Task: estimate the DFT-PBE result for Bi substituting for Te in Rb2NiTe2 (C2/m) (1 in 14).
Answer: lattice parameter a 9.083 Å, b-axis lattice constant 10.93 Å, c lattice constant 3.930 Å, mean distance between the dopant and its 2 nearest neighbours 2.622 Å and change in cell volume per atom 0.862 %

Q: What does PBE+D3(BJ) give for MoSSe (P-3m1)?
A: The lattice parameter a is 3.212 Å and the c lattice constant is 12.41 Å.

Q: What does DFT-PBE give for TiMo2Si6 (titanium molybdenum silicide) (C222)?
A: The lattice parameter a is 4.703 Å, the b-axis lattice constant is 8.096 Å, the c lattice constant is 6.492 Å, the crystal density is 5.485 g/cm³, the mean nearest-neighbour distance is 2.530 Å and the shortest interatomic contact is 2.513 Å.

Task: estimate the DFT-PBE result for In3GaO6 (indium gallium oxide) (R3).
Answer: lattice parameter a 5.455 Å and c lattice constant 14.45 Å

Task: estimate the DFT-PBE result for VTaC2 (vanadium tantalum carbide) (R-3m).
Answer: lattice parameter a 3.076 Å, c lattice constant 14.88 Å, crystal density 10.46 g/cm³, mean nearest-neighbour distance 2.149 Å and shortest interatomic contact 2.132 Å

Task: estimate the DFT-PBEsol result for GeSi2 (P3m1).
Answer: lattice parameter a 3.898 Å and c lattice constant 19.03 Å

Q: What does DFT-PBEsol give for a Sn_P center in gallium monophosphide (1 in every 16 substituted)?
A: The lattice parameter a is 5.476 Å, the mean distance between the dopant and its 4 nearest neighbours is 2.538 Å and the change in cell volume per atom is 2.269 %.

Q: What does DFT-r2SCAN give for a P_C center (site 1 of 2) in Si5C4Ge (I-4m2) (doped with 25% phosphorus)?
A: The lattice parameter a is 3.145 Å, the c lattice constant is 30.50 Å, the mean distance between the dopant and its 4 nearest neighbours is 2.209 Å and the change in cell volume per atom is 26.49 %.

Task: estimate the DFT-r2SCAN result for Ga substituting for Hg (site 1 of 4) in CdHg3Te4 (Pmm2) (16.7% Ga).
Answer: lattice parameter a 4.725 Å, b-axis lattice constant 18.43 Å, c lattice constant 6.480 Å, mean distance between the dopant and its 4 nearest neighbours 2.721 Å and change in cell volume per atom -0.527 %

Task: estimate the PBE+D3(BJ) result for SnPtS4 (tin platinum sulfide) (P2/m).
Answer: lattice parameter a 5.285 Å, b-axis lattice constant 3.630 Å, c lattice constant 6.252 Å, crystal density 6.121 g/cm³, mean nearest-neighbour distance 2.430 Å and average distance from Sn to its 6 nearest neighbors 2.568 Å

Experiment gives Nb3Sb (Pm-3n) a = 5.262 Å (A15) and a density of 9.126 g/cm³ (β-W).
Task: estimate the DFT-r2SCAN result for Nb3Sb (niobium antimonide) (Pm-3n).
Answer: lattice parameter a 5.278 Å, crystal density 9.046 g/cm³, mean nearest-neighbour distance 2.717 Å and average distance from Nb to its 14 nearest neighbors 3.067 Å

Task: estimate the DFT-PBEsol result for CrFeSb2 (chromium iron antimonide) (P-3m1).
Answer: lattice parameter a 3.938 Å, c lattice constant 5.287 Å, crystal density 8.216 g/cm³, mean nearest-neighbour distance 2.590 Å and shortest interatomic contact 2.572 Å

Q: What does DFT-PBE give for GeSc2Se2Te2 (Imm2)?
A: The lattice parameter a is 5.702 Å, the b-axis lattice constant is 5.786 Å, the c lattice constant is 11.35 Å, the crystal density is 5.105 g/cm³, the mean nearest-neighbour distance is 2.729 Å and the shortest interatomic contact is 2.662 Å.

Task: estimate the DFT-PBE result for Ga6PNAs3Sb (P1).
Answer: lattice parameter a 3.958 Å, b-axis lattice constant 7.936 Å and c lattice constant 8.786 Å

Task: estimate the DFT-PBEsol result for an Al_Fe center in ScBi2FeO6 (scandium bismuth iron oxide) (R3) (1 in every 4 substituted) (remark: not the ground state).
Answer: lattice parameter a 5.615 Å, c lattice constant 13.99 Å, mean distance between the dopant and its 6 nearest neighbours 1.956 Å and change in cell volume per atom -1.443 %

Task: estimate the DFT-PBEsol result for GaAlB2P4 (P3m1).
Answer: lattice parameter a 3.488 Å and c lattice constant 11.90 Å

Task: estimate the DFT-r2SCAN result for Si substituting for Al (site 3 of 4) in TiMoAl4 (Amm2) (1 in 24).
Answer: lattice parameter a 3.890 Å, b-axis lattice constant 3.869 Å, c lattice constant 12.13 Å, mean distance between the dopant and its 12 nearest neighbours 2.789 Å and change in cell volume per atom -0.395 %

Task: estimate the DFT-PBEsol result for Hf2CoCuGe2 (hafnium cobalt copper germanide) (R3m).
Answer: lattice parameter a 4.118 Å and c lattice constant 20.17 Å

Measurements on CuAl (C2/m) find a density of 5.31 g/cm³ (η).
Q: What does DFT-PBE give for eta2-CuAl?
A: The lattice parameter a is 12.10 Å, the b-axis lattice constant is 4.098 Å, the c lattice constant is 6.923 Å, the crystal density is 5.329 g/cm³, the mean nearest-neighbour distance is 2.472 Å and the conventional unit cell angle β is 124.7 degrees.

As measured, BaTiO3 (R3m) has a = 5.656, c = 6.953 Å (diffraction). As measured, BaTiO3 (P4mm) has a density of 6.01 g/cm³ (ceramic, sintered, made by direct writing, near full density).
Q: What does DFT-PBE give for rhombohedral barium metatitanate (R3m)?
A: The lattice parameter a is 5.739 Å, the c lattice constant is 7.081 Å, the crystal density is 5.750 g/cm³, the mean nearest-neighbour distance is 2.060 Å and the average distance from Ba to its 12 nearest neighbors is 2.879 Å.

Task: estimate the DFT-PBE result for an In_Mn center in MnZrO3 (manganese zirconium oxide) (R3c) (1 in every 8 substituted).
Answer: lattice parameter a 5.454 Å, c lattice constant 14.59 Å, mean distance between the dopant and its 6 nearest neighbours 2.407 Å and change in cell volume per atom 1.810 %

Experimentally, unstrained BaAg5 (D2d, P6/mmm) has a = 5.71, c = 4.64 Å.
Q: What does DFT-PBEsol give for BaAg5 intermetallic (P6/mmm) (-0.8% biaxial strain in the (0001) plane)?
A: The lattice parameter a is 5.687 Å and the c lattice constant is 4.611 Å.

As measured, HfSe2 (P-3m1) has a = 3.748, c = 6.159 Å (octahedral coordination) and a density of 7.46 g/cm³.
Q: What does PBE+D3(BJ) give for CdI2-type hafnium(IV) selenide?
A: The lattice parameter a is 3.714 Å, the c lattice constant is 6.080 Å, the crystal density is 7.692 g/cm³, the mean nearest-neighbour distance is 2.666 Å and the average interlayer spacing is 6.080 Å.

In the lab, LuVO4 (zircon type, I41/amd) shows a density of 6.23 g/cm³.
Q: What does DFT-PBEsol give for scheelite-type LuVO4 (I41/a)?
A: The lattice parameter a is 4.958 Å, the c lattice constant is 10.95 Å, the crystal density is 7.154 g/cm³, the mean nearest-neighbour distance is 1.821 Å and the shortest interatomic contact is 1.727 Å.

Task: estimate the DFT-r2SCAN result for W2Nb2CN3 (Pm).
Answer: lattice parameter a 5.705 Å, b-axis lattice constant 2.922 Å and c lattice constant 5.818 Å

Task: estimate the DFT-PBEsol result for MgCd5S2Se4 (P3m1).
Answer: lattice parameter a 4.232 Å and c lattice constant 20.67 Å

In the lab, MgBe2As2 (P-3m1) shows a = 3.781 Å (Guinier powder X-ray diffraction).
Q: What does DFT-r2SCAN give for MgBe2As2 (magnesium beryllium arsenide) (P-3m1)?
A: The lattice parameter a is 3.779 Å and the c lattice constant is 6.418 Å.

Task: estimate the DFT-PBEsol result for VTaO4 (vanadium tantalum oxide) (I-4m2).
Answer: lattice parameter a 3.873 Å, c lattice constant 9.657 Å, crystal density 6.784 g/cm³, mean nearest-neighbour distance 1.975 Å and shortest interatomic contact 1.969 Å

Task: estimate the DFT-PBEsol result for In2GaP3 (Imm2).
Answer: lattice parameter a 4.042 Å, b-axis lattice constant 12.15 Å and c lattice constant 5.743 Å

Q: What does DFT-PBEsol give for Zr3Ge3N8 (R3)?
A: The lattice parameter a is 9.411 Å and the c lattice constant is 6.835 Å.

Q: What does DFT-PBEsol give for Lu substituting for Ta in TaSi4C5 (P3m1) (1 in 4)?
A: The lattice parameter a is 3.146 Å, the c lattice constant is 13.12 Å, the mean distance between the dopant and its 4 nearest neighbours is 2.182 Å and the change in cell volume per atom is 1.149 %.

Task: estimate the DFT-r2SCAN result for MoHfCN (P3m1).
Answer: lattice parameter a 2.991 Å and c lattice constant 5.753 Å